First-principles data

GaP (space group P63mc), pressure: 10 GPa by DFT (LDA) => static dielectric constant 11.3; vs lab value: GaP (zincblende, F-43m) at ambient pressure: static permittivity 11.1 (298 K)
AuGaTe2 (space group P4/nmm) by DFT-PBE (remark: doubtful: it includes the strain energy of another functional's geometry) => formation energy -0.13 eV/atom
Ag2Au2OSe (space group Amm2) by DFT-PBE => volume 22.0 Å³/atom
AsTi (space group Fm-3m) by DFT-r2SCAN => longitudinal speed of sound in a polycrystal 6.112 km/s, transverse speed of sound in a polycrystal 3.467 km/s, elastic Debye temperature 443.7 K
bct Si (space group I4/mmm) by DFT-r2SCAN => volume 21.3 Å³/atom; vs lab value: Si (Fd-3m): volume 20.02 Å³/atom (298 K, diffraction)
LiZrPt2 (space group Fm-3m), at 2 GPa by PW91 => volume 16.4 Å³/atom
WTiTe4 (space group P-6m2) by rev-vdW-DF2 => density of states within about 0.2 eV of the Fermi level 0.346 states/eV per atom
zincblende AsGa (space group F-43m), biaxial ε_∥ = +0.75%, (110) plane by DFT (LDA) => computed smallest direct gap 0.288 eV; vs lab value: unstrained AsGa (F-43m): band gap 1.42 eV (300 K)
ZrTiSi2 (space group P21/m) by DFT-PBEsol => volume 16.0 Å³/atom
Cd2OS (space group P3m1), biaxial ε_∥ = +1.2%, (0001) plane by optB86b-vdW => volume 21.0 Å³/atom
GaInS2 (space group R3m) by PBE+D3(BJ) => lattice constant a 3.723 Å, lattice constant c 23.64 Å, density 4.364 g/cm³, mean distance to the nearest neighbour 2.442 Å
perovskite BaO3Sn, -0.5% [001] uniaxial strain by DFT-PBEsol => mean electron effective mass 0.16 m_e; vs lab value: BaO3Sn (Pm-3m): electron mass 0.4 m_e (film, 298 K, from thermopower versus carrier density, La-doped, thermopower modulation)